First-principles data

PET-MAD-S 1.6 (machine-learned potential) predicts that TaTi₃Zn₂Si₂ (Cmcm, No. 63) has a V/N of 14.9 Å³ per atom.

DFT (PBE) gives TiNbO4 (Cmmm) a lattice parameter a of 6.683 Å, a b-axis length of 6.822 Å, a unit-cell parameter c of 2.987 Å, a mass density of 4.994 g cm⁻³ and an average distance from each atom to its closest neighbor of 2.005 Å.

r2SCAN+rVV10 gives B2 MgAg (Pm-3m, No. 221) a V/N of 17.7 Å³ per atom. Experiment gives it a volume of 17.64 Å³/atom (diffraction).

r2SCAN+D3(BJ) predicts that AuGaSSe (Cm, No. 8) (remark: doubtful) has a DOS within ~0.2 eV of EF of 0.089 states/eV per atom.

rev-vdW-DF2 gives SnSi₃C₂Ge₂ (P3m1, No. 156) a V/N of 16.2 Å³ per atom.

DFT (PBE) predicts that an ultrathin sheet of In₆TeS₅ (-0.75% uniaxial strain along the shortest lattice vector) (remark: doubtful) has an E_vac − E_VBM of 6.32 eV.

DFT (r2SCAN) predicts that Mg₃Zn₅S₈ (Pm, No. 6) ((100) plane strained biaxially by +1%) has a largest Zn–ligand distance in the first coordination shell of 2.378 Å and an out-of-plane strain ε⊥ for the (100) orientation of -0.900 %.

DFT (PBE) predicts that CuInGaO₄ (Imma, No. 74) has a mass density of 6.160 g cm⁻³, an average distance from each atom to its closest neighbor of 2.040 Å, a lattice parameter a of 6.046 Å, a b-axis length of 6.354 Å, a unit-cell parameter c of 8.759 Å and an average distance from the Cu site to its 4 nearest neighbors of 2.043 Å.

DFT (PBE) gives CdHgSTe (P2, No. 3) ((100) plane strained biaxially by +3%) a V/N of 29.3 Å³ per atom.

DFT (PBE) gives an ultrathin sheet of MgSnS₂ (uniaxially strained by +4% along a shortest lattice vector, transverse dimensions unchanged) a computed lowest direct bandgap of 1.665 eV.

AM05 gives WC-type HfS a DOS within ~0.2 eV of EF of 0.071 states/eV per atom.

GFN1-xTB (tight binding) gives InN (P-6m2) (at 3 GPa) a bulk modulus B0 of 123 GPa. When InN (wurtzite, P63mc) at ambient pressure is measured, the bulk modulus is 140 GPa (X-ray).

DFT (PBE) predicts that CaMg₂AsBi (P3m1, No. 156) has a directionally averaged hole effective mass (harmonic mean) of 0.170 m_e.

DFT (PBEsol) gives IrWO₅ (Amm2, No. 38) (under uniaxial strain of -1% in the [010] direction) a V/N of 12.8 Å³ per atom.

DFT (PBEsol) predicts that HfZr3C3N (R3m) (+0.8% biaxial strain in the (11-20) plane) has a DOS within ~0.2 eV of EF of 0.162 states/eV per atom, a strain-induced change in total energy of 2.577 meV/atom and an avg. in-plane stress (+ = tension) of 4.261 GPa.

PET-OMAD-S (machine-learned potential) predicts that CuSbS₂ (C2/c, No. 15) has an enthalpy of formation of -0.25 eV atom⁻¹. When CuSbS2 (Pnma) is measured, the formation enthalpy is -126.9 kJ/mol (powder, 298 K, EMF with a Cu+ solid electrolyte).

DFT (LDA) predicts that CoCu (Pm-3m) has a DOS within ~0.2 eV of EF of 0.842 states/eV per atom, an average Fermi velocity of 3.249 10⁵ m/s, a spin polarization ratio near the Fermi energy of -69.52 % and a largest on-site spin moment of 1.425 Bohr magnetons.

r2SCAN+D3(BJ) gives H₂S (P4₂nm, No. 102) (remark: doubtful) a V/N of 14.2 Å³ per atom. Measurements on H2S (P42) find a volume of 15.50 Å³/atom (diffraction).

DFT (PBE) predicts that an ultrathin sheet of HfS₂ has an E_vac − E_VBM of 6.47 eV.

DFT (PBEsol) predicts that IrAgCuIn (Pmmm, No. 47) ((001) plane strained biaxially by -2.25%) has a DOS within ~0.2 eV of EF of 0.252 states/eV per atom, an average Fermi velocity of 7.018 10⁵ m/s and a strain-induced change in total energy of 14.74 meV/atom.

DFT (PBE) predicts that rock salt GaAs (Fm-3m, No. 225) has a bulk modulus B0 of 69 GPa. As measured, GaAs (phase not stated) has a bulk modulus of 76.7 GPa (78 K, adiabatic).

PET-OMat-S (machine-learned potential) predicts that MgCo₆Ge₃Si₃ (P-6m2, No. 187) ((0001) plane strained biaxially by -2.4%) has a strain-induced change in total energy of 15.98 meV/atom and an avg. in-plane stress (+ = tension) of -9.039 GPa.

DFT (PBEsol) gives Ag₃In₄ (I4/mmm, No. 139) an enthalpy of formation of 0.00 eV atom⁻¹.

DFT (PBE) predicts that W4S5Se3 (Cm) (Cm order with 35% unlike pairs) (remark: doubtful: it includes the strain energy of another functional's geometry) has an enthalpy of formation of -0.73 eV atom⁻¹.